DFT results

[PBEsol] SrCa3Zn2 in P4mm (remark: without LO-TO splitting): highest Γ-point phonon frequency = 173 cm⁻¹
[PET-OMat-S (machine-learned potential)] hexagonal InY2 in P6_3/mmc, +1.2% uniaxial strain parallel to [1-100] (remark: without LO-TO splitting): highest Γ-point phonon frequency = 159 cm⁻¹
[rev-vdW-DF2] cubic antiperovskite Sr3GeO in Pm-3m (remark: without LO-TO splitting): highest Γ-point phonon frequency = 285 cm⁻¹
[HSE06] BaZn2InSn in I-4m2 (remark: without LO-TO splitting): highest Γ-point phonon frequency = 189 cm⁻¹
[LDA] cubic Zn2Si in Fm-3m (remark: without LO-TO splitting): highest Γ-point phonon frequency = 259 cm⁻¹
[LDA] 1T-VS2, +2.4% uniaxial strain parallel to [11-20] (remark: doubtful; without LO-TO splitting): highest Γ-point phonon frequency = 436 cm⁻¹; vs measured: unstrained VS2 (P-3m1): highest zone-centre phonon 390 cm⁻¹ (powder, 5 K, far-infrared absorption in a CsI pellet)
[PBEsol] trigonal InAl3P3Bi in P3m1, at 1.5 GPa (remark: without LO-TO splitting): highest Γ-point phonon frequency = 438 cm⁻¹
[rev-vdW-DF2] trigonal PtLaI in P-3m1, +1.5% isotropic strain within the (0001) plane (remark: without LO-TO splitting): highest Γ-point phonon frequency = 164 cm⁻¹
[r²SCAN] trigonal B3GaAs4 in P3m1 (remark: without LO-TO splitting): highest Γ-point phonon frequency = 677 cm⁻¹
[r2SCAN+D3(BJ)] Hf2SnSe6 in P-3m1 (remark: without LO-TO splitting): highest Γ-point phonon frequency = 266 cm⁻¹
[AM05] rhombohedral GaLaF6 in R-3 (remark: without LO-TO splitting): highest Γ-point phonon frequency = 619 cm⁻¹
[PET-OMAD-S (machine-learned potential)] tetragonal Pt2TiYCa in I-4m2 (remark: without LO-TO splitting): highest Γ-point phonon frequency = 243 cm⁻¹